Computed values

formula  space group  case  method  remark  result  measured
CoNi2Si6  P-3m1, #164  (10-10)-oriented surface, t_film = 9.9 Å  PBE  -  γ_surf 1.51 J m-2  -
GeSi5N8  Pm, #6  S-for-N substitution (site 1 of 8), 1 in every 16 substituted  PBEsol+D3(BJ)  -  total spin magnetic moment of the cell 1 Bohr magnetons; largest single-site spin moment (m_max) 0.467 Bohr magnetons  -
GaN  Cmc2_1, #36  C-for-N substitution, 6.25% C doping, -1.5% biaxial strain in the (11-20) plane  PBEsol  -  lattice parameter a 3.232 Å; unit cell dimension b 5.430 Å; c-axis lattice parameter 5.108 Å; avg. dopant–NN distance (4 neighbors) 1.937 Å; atomic volume change ΔΩ/Ω0 0.514 %  -
Al12P9Sb2As  Cm, #8  -  HSE06@PBE  -  calculated maximum gap around the Fermi energy 1.172 eV; calculated occupied-unoccupied gap 1.172 eV  -
CsRbH2  R-3m, #166  neutral vacant Rb site, relative to the pure elements, supercell of 28 atoms  PBEsol  doubtful  E_f 2.54 eV  -
C49-TiSi2  -  Ta-for-Ti substitution, 1 in every 10 substituted  PBE  doubtful: it includes the strain energy of another functional's geometry  substitution energy E_sub 0.75 eV  -
KNO3 phase IV  -  (010)-oriented surface, t_film = 10.6 Å  HSE06  -  calculated lowest direct bandgap 4.482 eV  -
zinc-blende SiGe  -  -  PW91  -  volume per atom 22.1 Å³ per atom  -
CuAu-ordered GaAlN2  P-4m2, #115  neutral vacant N site, relative to the pure elements, supercell of 32 atoms  optB88-vdW  doubtful: it includes the strain energy of another functional's geometry  E_f 5.27 eV  -
Si  -  -  HSE06@PBE  -  calculated band gap 1.15 eV  band gap = 1.12 eV (diamond structure)
GaAs  -  (110)-oriented surface, t_film = 10.2 Å  HSE06@PBE  -  ionization potential 5.28 eV  ionisation energy = 5.47 eV ((110) face)
InGa3P2Sb2  Cm  -  SevenNet-0 (machine-learned potential)  -  bulk modulus K 48 GPa  -
TaSiC2  P3m1, #156  neutral vacant Ta site, simulation box of 36 atoms  r2SCAN  -  mean radial displacement of the defect's first coordination shell (positive outward) 0.148 Å; largest displacement of a host atom 0.454 Å  -
SrMn2O4  C2/c, #15  Zn-for-Mn substitution (site 1 of 2), 1 in every 8 substituted  HSE06  -  calculated maximum gap around the Fermi energy 2.807 eV; calculated occupied-unoccupied gap 0.611 eV; total spin magnetic moment of the cell 5 Bohr magnetons; largest single-site spin moment (m_max) 3.211 Bohr magnetons  -
zinc-blende InSb  F-43m  (110) surface, 13.7 Å film  PBE  -  CBM depth below vacuum 3.79 eV  electron affinity = 4.59 eV (single crystal, (110) face, photoelectric threshold minus gap)
WO2Cl2  Pmc21  sheet, 1 layer  rev-vdW-DF2  -  ionization potential 8.14 eV  -